Computed values

Cl6 Ga1 Tl1 [C2] by PET-MAD-S 1.6+D3(BJ) (machine-learned potential) -> volume 25.3 Å³/atom
As1 C2 Ge1 W4 [P-6m2] by DFT-HSE06 -> volume 13.2 Å³/atom
indium sesquioxide (In<sub>2</sub>O<sub>3</sub>) [C2/m], +1.5% biaxial strain in the (001) plane by DFT-r2SCAN -> volume 12.5 Å³/atom [experiment: unstrained In2O3 (R-3c): volume = 12.61 Å³/atom (diffraction)]
lithium ytterbium sulfide (LiYbS<sub>2</sub>) [R-3m] by BEEF-vdW (remark: 4f levels left out) -> m<sub>h</sub>* (harmonic average over directions) 0.898 m0, shear modulus (VRH average) 32.79 GPa, Young's modulus (Voigt–Reuss–Hill average) 81.75 GPa, second-order elastic constant C<sub>11</sub> 123.2 GPa, second-order elastic constant C<sub>12</sub> 32.56 GPa